DFT results

Crystal; Space group; System; Method; Remark; Result; observed
cubic perovskite FeO3Sr; Pm-3m; ferromagnetic; DFT (PBE); -; "density of states within about 0.4 eV of the Fermi level 0.218 states/eV per atom; spin polarisation near the Fermi level -25.23 %; largest spin moment on one atom 2.709 μB"; FeO3Sr (cubic perovskite, Pm-3m): ordered moment = 2.96 μB (single crystal, for Fe, 2 K, single-crystal neutron diffraction)
Ag4AsF; R-3m; at 2.5 gigapascals; DFT (PBEsol); -; "lattice constant a 4.712 Å; lattice constant c 15.17 Å; density 8.969 g/cm³; mean distance to the nearest neighbour 2.443 Å; shortest distance from As to its first shell of neighbours 2.591 Å; longest distance from As to its first shell of neighbours 2.731 Å"; -
Mg2ZrSiO6; R3; -; r²SCAN+rVV10; doubtful; mean electron effective mass 1.43 m_e; -
iron nickel phosphide Fe3Ni3P2; C2; -; DFT (PBE); -; volume 11.1 Å³/atom; -
ε-Cu3Sn; Pmmn; -1% strain applied along the [001] axis; DFT (PBEsol); -; volume 13.8 Å³/atom; unstrained Cu3Sn (Pmmn): volume = 14.05 Å³/atom (diffraction)
SSeSn2; R-3m; -; PET-MAD-S 1.6 (machine-learned potential); -; volume 26.1 Å³/atom; -
NbRuO4; Cmmm; +0.5% biaxial strain in the (010) plane; DFT (PBEsol); -; "density of states within about 0.2 eV of the Fermi level 0.694 states/eV per atom; energy relative to the unstrained cell 0.972 meV/atom; mean in-plane stress, positive in tension 3.185 GPa"; -
lanthanum lithium gold oxide La3LiAu2O6; C2/m; -; LAK; doubtful: it includes the strain energy of another functional's geometry; formation energy -2.71 eV/atom; -
ReSTe; R3m; -; rev-vdW-DF2; -; "density of states within about 0.2 eV of the Fermi level 0.783 states/eV per atom; mean Fermi velocity 3.002 10⁵ m/s"; -
hafnium zirconium tantalum nitride HfZr2Ta3N6; Pmm2; -; r²SCAN+SOC; -; density of states within about 0.4 eV of the Fermi level 0.353 states/eV per atom; -
Ge2Ni3PdSi2; Pm; ε = +3% along [001], all other strain components zero; DFT (PBEsol); -; "energy relative to the unstrained cell 7.079 meV/atom; uniaxial stress, positive in tension 5.602 GPa"; -
indium gallium telluride InGaTe2; P-3m1; -; PBE+D3(BJ); -; volume 32.6 Å³/atom; -
scandium indium nitride ScInN2; P4/mmm; -; RPBE; -; "elastic constant C33 258.6 GPa; elastic constant C44 124.7 GPa"; -
Fe7Mn intermetallic; P-6m2; -; MEAM (force field); -; lowest optical phonon at the zone centre (negative if imaginary) 43.46 cm⁻¹; -
Li2SrGa2 intermetallic; I4/mmm; -; DFT (PBE); -; formation energy -0.30 eV/atom; -
Hf2ZrSi3N8; P1; -1% biaxial strain in the (010) plane; optB88-vdW; -; hole mass (harmonic mean over directions) 1.462 m_e; -
barium iron hafnium oxide BaFe2HfO6; R3; -; HSE06 hybrid DFT; -; net magnetic moment 0.00 μB/atom; -
magnesium zinc oxide MgZnO2; P3m1; -; HSE06@PBE; -; computed band gap 3.60 eV; Mg0.5Zn0.5O (alloy): band gap = 4.5 eV (film, metastable solid solution)
silver antimonide Ag3Sb; Pm-3m; at 5 gigapascals; PW91; -; volume 19.0 Å³/atom; Ag3Sb (Pmm2) at ambient pressure: volume = 18.69 Å³/atom (diffraction)
Mo4S7Se; Cm; biaxial ε∥ = +0.8%, (100) plane; PBE+D3(BJ); -; computed smallest direct gap 1.336 eV; -
PdCo; P-3m1; -2% biaxial strain in the (0001) plane; DFT (PBE); not the ground state; "largest spin moment on one atom 1.843 μB; energy relative to the unstrained cell 11.99 meV/atom; mean in-plane stress, positive in tension -7.430 GPa"; unstrained PdCo (alloy, Fm-3m): ordered moment = 2 μB (for Co, neutron diffuse scattering)
InGaAsP; Pmm2; -; DFT-LDA; -; volume 23.5 Å³/atom; -
GeSi4Sn; P-1; -1% strain applied along the [010] axis; DFT (PBEsol); -; "lattice constant a 6.902 Å; lattice constant b 6.841 Å; lattice constant c 6.934 Å; density 3.757 g/cm³; mean distance to the nearest neighbour 2.387 Å; shortest distance from Ge to its first shell of neighbours 2.384 Å"; -
S3SeZn4; Pm; +0.75% strain applied along the [001] axis; Stillinger-Weber (force field); -; volume 20.8 Å³/atom; -